DFT results

According to PBEsol, Al3 Co1 Sc3 Sn2 (space group P6̄2m, #189) (remark: without LO-TO splitting) has a top zone-centre optical mode of 373 1/cm.

According to r2SCAN+D3(BJ), Hf1 Se6 Te2 Zr3 (space group P3m1, #156) (+1.5% biaxial strain in the (0001) plane, other dimensions held) has a min. optical phonon freq. at Γ (imag. as negative) of 14.58 1/cm.

At the PBEsol level, In2MnZnF6 (space group Fm-3m) shows a Poisson's ratio from the Hill-averaged bulk and shear moduli of 0.363, a vL (polycrystal) of 4.544 km/s, a transverse elastic wave velocity in the polycrystal of 2.105 km/s and an elastic-constant Debye temperature TD of 290.3 K.

At the LDA level, Re1 Ta4 W1 (space group P4/mmm, #123) shows a near-Fermi-level density of states (DOS, window half-width ≈ 0.2 eV) of 0.643 states/eV per atom.

At the HSE06 level, Al2 Pt1 Ru1 (space group P4/mmm, #123) shows an incompressibility of 224 GPa.

At the SevenNet-l3i5 (machine-learned potential) level, SrBi2S6 (space group P-31m) (+1% uniaxial strain along [1-100]) shows an atomic volume of 28.4 Å^3/atom.

At the PBEsol+D3(BJ) level, Ca1 Cd1 Te2 (space group P4/mmm, #123) shows a near-Fermi-level density of states (DOS, window half-width ≈ 0.2 eV) of 0.272 states/eV per atom and a mean Fermi speed of 4.088 10⁵ m/s.

According to HISS+SOC, Ba6 Mg1 O8 Zn1 (space group R32, #155) has an atomic volume of 18.5 Å^3/atom.

At the r²SCAN level, La1 O6 Pb1 Sb1 (space group P312, #149) (at 5 GPa) shows an atomic volume of 14.4 Å^3/atom.

According to PBEsol, As1 Rh1 Ti1 (space group F4̄3m, #216) has an atomic volume of 16.5 Å^3/atom. In the lab, As1 Rh1 Ti1 (Pnma) shows a volume of 14.88 Å³/atom (diffraction).

At the r²SCAN level, C1 Y5 (space group C2/m, #12) shows a near-Fermi-level density of states (DOS, window half-width ≈ 0.4 eV) of 1.150 states/eV per atom.

According to LDA, L21 TiFe₂Ga has a near-Fermi-level density of states (DOS, window half-width ≈ 0.2 eV) of 0.961 states/eV per atom, a mean Fermi speed of 1.998 10⁵ m/s, a spin polarization near the Fermi level of -61.48 % and a max. atomic spin moment ms of 0.466 μ_B.

At the rev-vdW-DF2 level, Sc4PdNi2Cu (space group R-3m) shows a near-Fermi-level density of states (DOS, window half-width ≈ 0.2 eV) of 0.682 states/eV per atom.

According to SOGGA11-X, Cd5 Hg1 S6 (space group P31m, #157) (on the lattice of Cd5HgSe6) has a calculated electronic band gap of 3.18 eV.

At the BLYP level, Y3AlN (space group Pm-3m) shows an atomic volume of 22.7 Å^3/atom.

At the PET-OMAD-S (machine-learned potential) level, Hf1 O8 Ti1 Zr2 (space group Cmm2, #35) shows an atomic volume of 12.0 Å^3/atom.

At the r²SCAN level, wurtzite indium(III) antimonide (+3.6% shear strain between [1-100] and [0001]) (remark: without LO-TO splitting) shows a top zone-centre optical mode of 176 1/cm. In the lab, unstrained InSb (zincblende, F-43m) shows a highest zone-centre phonon of 179.6 cm⁻¹ (300 K, polarized micro-Raman).

According to PBEsol, YCo4Ga (space group F-43m) has a magnetic moment per atom of 0.67 μ_B/atom. As measured, YCo4Ga (alloy, P6/mmm) has a saturation moment per atom of 0.7167 μB (4 K, magnetisation to 9 T).

According to PBEsol, BaZnCu (space group P-6m2) (on the lattice of BaAuCu) has a ρ(300 K) of 21.7 μΩ-cm.

At the MACE-MPA-0 (machine-learned potential) level, NbRu5 (space group Cmmm) (on the lattice of NbNi5) shows a min. optical phonon freq. at Γ (imag. as negative) of 180.6 1/cm.

According to PET-MAD-S 1.6 (machine-learned potential), As1 Br2 Cl1 Sr3 (space group P4/mmm, #123) has a min. optical phonon freq. at Γ (imag. as negative) of 24.41 1/cm.

At the r²SCAN level, Al1 Cd2 N1 O2 (space group Cmc2₁, #36) shows a calculated electronic band gap of 1.17 eV.

According to HSE06, Ti2SiGeO8 (space group I-4m2) has an enthalpy of formation of -2.59 eV/atom.

At the MACE-MPA-0 (machine-learned potential) level, Pd2 Ta3 Zn1 (space group P4mm, #99) (remark: without LO-TO splitting) shows a top zone-centre optical mode of 192 1/cm.

At the HSE06 level, Ba3GeO5 (space group P-43m) (remark: doubtful) shows a directionally averaged hole effective mass (harmonic mean) of 1.021 m0.

At the r²SCAN level, Cr1 Ge1 Zr1 (space group I4/mmm, #139) (remark: doubtful: the cells may be in different spin or electronic states, so their differences needn't come from the stated change) shows a near-Fermi-level density of states (DOS, window half-width ≈ 0.4 eV) of 0.579 states/eV per atom and a maximum zone-centre phonon frequency ω_max of the modelled cell of 315.9 1/cm.

According to r²SCAN, Ta2Nb3C2N3 (space group P-6m2) has a near-Fermi-level density of states (DOS, window half-width ≈ 0.2 eV) of 0.410 states/eV per atom.

According to AM05, Sr4 Tl1 Zn1 (space group P4/mmm, #123) has an atomic volume of 36.7 Å^3/atom.

According to r²SCAN, Cu3 Ni1 (space group P6₃/mmc, #194) (on the lattice of Cu3Al) has a near-Fermi-level density of states (DOS, window half-width ≈ 0.2 eV) of 0.494 states/eV per atom.

According to HSE06, Ge1 Si1 (space group P6̄m2, #187) (+1.2% shear strain between [0001] and [11-20]) has a calculated Eg (direct) of 1.273 eV, an E(ε) − E(0) of 0.512 meV/atom and a shear stress of 0.640 GPa.

According to r²SCAN, Mo1 Rh2 Ru4 W1 (space group Amm2, #38) (on the lattice of WMoRu4Ag2) has a calculated electronic band gap of 0.00 eV.

At the rev-vdW-DF2+U level, Co1 K1 O2 (space group P4/nmm, #129) (remark: not the ground state) shows a max. atomic spin moment ms of 3.019 μ_B.